Simulation summary

Formula; Space group; Case; Method; Remark; Atomic volume [Å³/atom]; experiment
AgRuZrMg; P4mm, #99; -; DFT (PBEsol); -; 17.5; -
HfTiSn2C4; P3m1; -; optPBE-vdW; -; 15.8; -
Mg3Zn2Te5; I-4m2; -; DFT (PBEsol); -; 31.1; -
MoTa₃Si₂; Fmm2, #42; -; MACE-MPA-0 (machine-learned potential); -; 15.5; -
YAcNa₂S₄; P2/m, #10; -; DFT (PBEsol); -; 24.4; -
ordered Mg₀.₅Cd₀.₅O; R3m, #160; 4 GPa; DFT (PBEsol); -; 13.4; -
YLaIn₄; F-43m, #216; -; HSE03; -; 26.4; -
B2 AlRu; -; -; TM; -; 13.2; volume = 13.39 Å³/atom (diffraction)
SnCu₂Mg; Fm-3m, #225; -; mBEEF; -; 15.7; -
Bi3S3O2; I4/mmm; +2.4% biaxial strain in the (001) plane; r²SCAN+D4; -; 21.2; unstrained Bi3S3O2 (I4/mmm): volume = 20.31 Å³/atom (diffraction)
GaCu₂Ti; P4/mmm, #123; -; HSEsol; doubtful: it relaxed to a cell whose proportions differ from the given one's by over 8%; 13.6; -
MoNbTa₄C₃; P3m1, #156; -; DFT (r2SCAN); -; 13.6; -
Ag₂MgCa; C2/m, #12; -; DFT (r2SCAN); -; 22.9; -
AlGa₂Zr; I-4m2, #119; -; SevenNet-l3i5 (machine-learned potential); -; 17.5; -
AlWO₄; Cmmm, #65; -; HSE03; -; 9.9; AlWO4 (C2/m): volume = 9.78 Å³/atom (diffraction)
ordered Cs₀.₅Rb₂.₅CO₃F; Pm, #6; -; hybrid DFT (HSE06); -; 20.0; -
AuAg2; C2/m; -0.75% biaxial strain in the (001) plane; DFT (PBEsol); -; 16.7; -
ordered VMo₀.₂₅W₀.₇₅; Fmmm, #69; -; HSEsol; -; 14.1; -
AuV; P4/mmm, #123; -; r²SCAN+SOC; -; 15.1; -
Zn₃Ag₂; R-3m, #166; -; vdW-DF-C09; -; 14.8; -
SnGe6S3Te4; Cm; -; DFT (LDA); -; 23.8; -
Ga₅B₃N₆As₂; P3m1, #156; -; HSEsol; -; 11.4; -
FeCu₂I₄; I-42m, #121; -; r²SCAN+rVV10; -; 30.4; -
PdAuCa₂; P4/mmm, #123; -; BLYP; -; 24.4; -
pyrite-type PtO₂; -; -; DFT (r2SCAN); -; 9.9; -
CdKSbCl₆; P312, #149; -; DFT (PBEsol); -; 30.5; -
ordered Ba₀.₈Ca₀.₂O; I4/m, #87; -; DFT (PBEsol); -; 19.2; -
Ag₃Cu₂La; P6/mmm, #191; -; DFT (PBEsol); -; 18.4; -
Sn₃C; P6₃mc, #186; -; DFT (PBEsol); -; 23.1; -
Ba2ScVO6; Fm-3m; -; DFT (PBEsol); -; 12.8; -
CoNi₃Nb₂; R-3m, #166; 10 GPa; optB88-vdW; -; 12.4; -
IrCo2Ga3; P4/mmm; -; SevenNet-l3i5 (machine-learned potential); -; 12.8; -